Simulation summary

MnPt5 in Cmmm, -2% biaxial strain in the (010) plane | r2SCAN meta-GGA | cell parameter a: 3.825 angstrom | cell length b: 12.14 angstrom | c: 3.839 angstrom | density: 19.19 g/cc | average nearest-neighbor distance ⟨dNN⟩: 2.711 angstrom | shortest center-to-vertex distance in the Mn coordination polyhedron: 2.710 angstrom
HgIn2PbCl4 in C2/m | r2SCAN meta-GGA | cell parameter a: 13.21 angstrom | cell length b: 4.378 angstrom | c: 9.033 angstrom | density: 5.379 g/cc | average nearest-neighbor distance ⟨dNN⟩: 2.967 angstrom | β angle of the conventional unit cell: 112.9 deg
Mg7Se2Te5 in R3m, no. 160 | HSE06 hybrid DFT | cell parameter a: 4.464 angstrom | c: 76.74 angstrom | density: 3.634 g/cc | average nearest-neighbor distance ⟨dNN⟩: 2.699 angstrom | shortest center-to-vertex distance in the Mg coordination polyhedron: 2.576 angstrom | longest Mg bond length in the first coordination shell: 2.795 angstrom
NbCo5 in Cmmm | r2SCAN meta-GGA | cell parameter a: 3.564 angstrom | cell length b: 11.02 angstrom | c: 3.575 angstrom | density: 9.166 g/cc | average nearest-neighbor distance ⟨dNN⟩: 2.459 angstrom | mean separation ⟨d⟩ between niobium and its 12 closest neighbors: 2.595 angstrom
Hf3Se2 in I4/mmm, no. 139, +1% uniaxial deformation along [110] | r2SCAN+D3(BJ) | cell parameter a: 3.553 angstrom | c: 16.73 angstrom | density: 10.90 g/cc | average nearest-neighbor distance ⟨dNN⟩: 2.732 angstrom | shortest center-to-vertex distance in the Se coordination polyhedron: 2.706 angstrom | longest Se bond length in the first coordination shell: 2.839 angstrom
In4Al2AsPSb4 in C2, no. 5 | HSE06 hybrid DFT | cell parameter a: 6.221 angstrom | cell length b: 18.70 angstrom | c: 6.221 angstrom | density: 5.077 g/cc | average nearest-neighbor distance ⟨dNN⟩: 2.639 angstrom | β angle of the conventional unit cell: 90.50 deg
Cs3Ag2Cl2Br3 in I4/mmm, no. 139, +1% uniaxial deformation along [110] | r2SCAN meta-GGA | cell parameter a: 5.183 angstrom | c: 28.02 angstrom | density: 4.082 g/cc | average nearest-neighbor distance ⟨dNN⟩: 3.055 angstrom | shortest center-to-vertex distance in the Br coordination polyhedron: 2.649 angstrom | longest Br bond length in the first coordination shell: 3.983 angstrom
AgSrAs in P4/nmm, no. 129 | HSE06 hybrid DFT | cell parameter a: 4.468 angstrom | c: 7.411 angstrom | density: 6.071 g/cc | average nearest-neighbor distance ⟨dNN⟩: 2.970 angstrom | mean separation ⟨d⟩ between silver and its 4 closest neighbors: 2.844 angstrom
Si3GeTe4I4 in P1, -0.75% biaxial strain in the (010) plane | r2SCAN+D3(BJ) | cell parameter a: 7.740 angstrom | cell length b: 7.876 angstrom | c: 7.979 angstrom | density: 4.586 g/cc | average nearest-neighbor distance ⟨dNN⟩: 2.449 angstrom | shortest center-to-vertex distance in the I coordination polyhedron: 2.433 angstrom
CaRhSn in P4/nmm, no. 129 | r2SCAN meta-GGA | cell parameter a: 4.445 angstrom | c: 7.049 angstrom | density: 6.239 g/cc | average nearest-neighbor distance ⟨dNN⟩: 2.818 angstrom
Al2AsSb in P-4m2, no. 115, (001)-plane biaxial strain: +2.4% | r2SCAN meta-GGA | cell parameter a: 4.293 angstrom | c: 5.798 angstrom | density: 3.895 g/cc | average nearest-neighbor distance ⟨dNN⟩: 2.560 angstrom | shortest center-to-vertex distance in the Sb coordination polyhedron: 2.655 angstrom | longest Sb bond length in the first coordination shell: 2.655 angstrom
TiMo3Se2Te6 in P3m1, no. 156, +1% uniaxial deformation along [1-100] | r2SCAN+rVV10 | cell parameter a: 3.553 angstrom | c: 27.60 angstrom | density: 6.976 g/cc | average nearest-neighbor distance ⟨dNN⟩: 2.668 angstrom | shortest center-to-vertex distance in the Ti coordination polyhedron: 2.532 angstrom | longest Ti bond length in the first coordination shell: 2.790 angstrom
Sr2TaNO3 in Cmcm, -2.4% biaxial strain in the (010) plane | r2SCAN meta-GGA | cell parameter a: 12.20 angstrom | cell length b: 5.887 angstrom | c: 5.581 angstrom | density: 6.928 g/cc | average nearest-neighbor distance ⟨dNN⟩: 2.112 angstrom | shortest center-to-vertex distance in the Sr coordination polyhedron: 2.385 angstrom
FeB-type HfSi in Pnma, +1% biaxial strain in the (100) plane | r2SCAN meta-GGA | cell parameter a: 6.811 angstrom | cell length b: 3.811 angstrom | c: 5.278 angstrom | density: 10.01 g/cc | average nearest-neighbor distance ⟨dNN⟩: 2.591 angstrom | shortest center-to-vertex distance in the Si coordination polyhedron: 2.474 angstrom; vs observed: HfSi (Pnma): a = 6.889, b = 3.772, c = 5.223 Å (diffraction, on the paper's own axes); unstrained HfSi (FeB type, Pnma): density 10.27 g/cm³
monoclinic copper germanium sulphide, (010)-plane biaxial strain: +1% | r2SCAN meta-GGA | cell parameter a: 6.487 angstrom | cell length b: 11.13 angstrom | c: 6.508 angstrom | density: 4.424 g/cc | average nearest-neighbor distance ⟨dNN⟩: 2.255 angstrom | shortest center-to-vertex distance in the S coordination polyhedron: 2.215 angstrom; vs observed: Cu2GeS3 (Cc): a = 5.3 Å (on the paper's own axes); unstrained Cu2GeS3 (Cc): density 4.36 g/cm³
Lu2IrNi3 in R-3m | r2SCAN meta-GGA | cell parameter a: 4.952 angstrom | c: 12.78 angstrom | density: 13.18 g/cc | average nearest-neighbor distance ⟨dNN⟩: 2.637 angstrom
YSc2InN4 in Pmmm, no. 47 | r2SCAN meta-GGA | cell parameter a: 3.290 angstrom | cell length b: 4.695 angstrom | c: 6.508 angstrom | density: 5.776 g/cc | average nearest-neighbor distance ⟨dNN⟩: 2.302 angstrom
Tl3CO3F in P63/m | HSE06 hybrid DFT | cell parameter a: 7.628 angstrom | c: 6.291 angstrom | density: 7.250 g/cc | average nearest-neighbor distance ⟨dNN⟩: 1.950 angstrom | mean separation ⟨d⟩ between thallium and its 8 closest neighbors: 2.995 angstrom
In3PAs2 in I4/mmm, no. 139 | r2SCAN meta-GGA | cell parameter a: 3.978 angstrom | c: 16.89 angstrom | density: 6.527 g/cc | average nearest-neighbor distance ⟨dNN⟩: 2.778 angstrom
NbV3Ni8 in Immm, no. 71, (001)-plane biaxial strain: -0.5% | r2SCAN meta-GGA | cell parameter a: 4.262 angstrom | cell length b: 7.623 angstrom | c: 8.604 angstrom | density: 8.498 g/cc | average nearest-neighbor distance ⟨dNN⟩: 2.446 angstrom | shortest center-to-vertex distance in the Nb coordination polyhedron: 2.480 angstrom
Cs2GeCl5I in I4mm, no. 107, (110)-plane biaxial strain: +0.75% | r2SCAN meta-GGA | cell parameter a: 7.711 angstrom | c: 10.18 angstrom | density: 3.526 g/cc | average nearest-neighbor distance ⟨dNN⟩: 2.680 angstrom | shortest center-to-vertex distance in the Cl coordination polyhedron: 2.294 angstrom | longest Cl bond length in the first coordination shell: 2.335 angstrom
CsVOCl4 in C2, no. 5 | r2SCAN meta-GGA | cell parameter a: 11.29 angstrom | cell length b: 5.295 angstrom | c: 7.016 angstrom | density: 2.893 g/cc | average nearest-neighbor distance ⟨dNN⟩: 2.253 angstrom | β angle of the conventional unit cell: 110.7 deg
Ti4CN3 in R-3m, no. 166 | DFT (PBEsol) | cell parameter a: 2.988 angstrom | c: 29.30 angstrom | density: 5.398 g/cc | average nearest-neighbor distance ⟨dNN⟩: 2.107 angstrom
SiGe3 in R3m, no. 160, (0001)-plane biaxial strain: -3% | r2SCAN meta-GGA | cell parameter a: 3.847 angstrom | c: 39.28 angstrom | density: 4.868 g/cc | average nearest-neighbor distance ⟨dNN⟩: 2.380 angstrom | shortest center-to-vertex distance in the Ge coordination polyhedron: 2.368 angstrom | longest Ge bond length in the first coordination shell: 2.449 angstrom